Computed values

Q: What does r²SCAN give for YNaTe$_{4}$O$_{10}$ in P4$_{2}$/nbc?
A: The cohesive energy E$_{coh}$ is 4.36 eV atom⁻¹.

Task: estimate the revPBE+D3 result for Zn$_{2}$MoO$_{7}$Se in P2$_{1}$ (remark: D3 may have made this false).
Answer: theoretical direct band gap 3.69 eV

Experimentally, SrCO3 (Pnma) has a formation enthalpy of -1235 kJ/mol.
Task: estimate the revPBE+D3 result for strontianite (SrCO3) in Pnma.
Answer: formation energy -2.29 eV atom⁻¹

Q: What does DFT-LDA give for Co$_{3}$CeB$_{2}$ in P6/mmm?
A: The magnetic moment is 0.00 μ_B/atom.

Measurements on Ta4Na2O11 (R-3c) find a = 6.198 Å (natrotantite).
Q: What does HSEsol give for natrotantite (Ta$_{4}$Na$_{2}$O$_{11}$)?
A: The lattice parameter a is 6.162 Å and the cell length c is 36.500 Å.

Experimentally, Zn2GeO4 (R-3) has a = 14.27, c = 9.581 Å (diffraction).
Task: estimate the rVV10 result for Zn2GeO4 in R-3.
Answer: lattice parameter a 14.466 Å and cell length c 9.680 Å

Task: estimate the r²SCAN result for tetragonal ZnF$_{2}$ (remark: the highest of several in any direction).
Answer: zone-center LO phonon frequency 506 cm⁻¹

Q: What does RPBE give for InRbS$_{2}$ in C2/c?
A: The theoretical VBM–CBM gap is 2.08 eV.